First-principles data

[PBE] Ta3NbO10 (space group Pm, #6), neutral oxygen vacancy defect (site 8 of 10), simulation box of 28 atoms: mean outward shift of the defect site's first shell of neighbours = -0.017 Å, largest shift of a host atom = 0.132 Å
[AM05] SnGeO4 (space group Pmn21, #31), neutral oxygen vacancy defect (next to 2 Ge and 1 Sn), simulation box of 24 atoms: theoretical widest gap near the Fermi level = 0.719 eV, theoretical gap between filled and empty levels = 0.719 eV
[LDA] Si5C4Ge (space group Cm, #8), neutral germanium-on-silicon antisite (next to 3 C), pure-element reservoirs, 30-atom supercell (remark: doubtful: it includes the strain energy of another functional's geometry): defect formation energy = 0.94 eV
[PBE] VWSi2C4 (space group P3m1, #156), neutral carbon vacancy defect (next to 3 Si and 1 V), simulation box of 32 atoms: mean outward shift of the defect site's first shell of neighbours = -0.112 Å, largest shift of a host atom = 0.267 Å
[r2SCAN] TaNb2N3 (space group Amm2, #38), (0 1 0) slab, film 4.4 angstroms in thickness: surface energy = 3.33 J/m2
[PW91] CrTiCN (space group R3m), W substituting for Ti, under +2% of biaxial strain in the (0001) plane, 25% W (remark: not the ground state; doubtful): density of states within about 0.4 eV of the Fermi level = 0.508 states/eV per atom, spin polarisation near the Fermi level = 27.42 %
[r2SCAN] ScB2N3 (space group C2/m, #12), (1 0 0) slab, film 10.9 angstroms in thickness (remark: doubtful: it includes the strain energy of another functional's geometry): surface energy = 0.42 J/m2
[LDA] WMoO6 (space group Amm2, #38), two-dimensional crystal, 2L (remark: doubtful): work function = 8.90 eV
[PBE+D3] InGa5Al2Se8 (space group P3m1, #156) (remark: doubtful: it includes the strain energy of another functional's geometry): energy of formation = -0.64 eV/atom
[PET-OMat-S (machine-learned potential)] GeSiN2 (space group I-42d, #122): energy of formation = -0.25 eV/atom
[SCAN] InN (space group F-43m): volume = 15.6 Å³/atom; vs experiment: InN (P63mc): volume = 15.39 Å³/atom (diffraction)
[PBE] ScNb3Re2 (space group Cm, #8): density of states within about 0.4 eV of the Fermi level = 0.576 states/eV per atom
[PET-MAD-S 1.6 (machine-learned potential)] Ga7AlSb2PAs5 (space group Pm, #6): energy of formation = -0.39 eV/atom
[r²SCAN+rVV10] CaPd2P2 (space group I4/mmm, #139), (1 0 0) slab, film 4.1 angstroms in thickness: theoretical band gap = 0.00 eV; vs experiment: bulk CaPd2P2 (ThCr2Si2 type, I4/mmm): band gap = 0 eV (a metal, no gap)
[r2SCAN] Mg3P2 (space group P-3m1, #164), (11-20) slab, film 6.2 angstroms in thickness (remark: doubtful: it includes the strain energy of another functional's geometry): surface energy = 1.01 J/m2
[HSE06@PBE] Ta2O5 (space group Cmmm, #65), nitrogen-on-oxygen substitution (site 3 of 3), dopant: N, 10%: theoretical gap between filled and empty levels = 2.416 eV, net spin moment of the cell = 1 μB, largest spin moment on one atom = 0.245 μB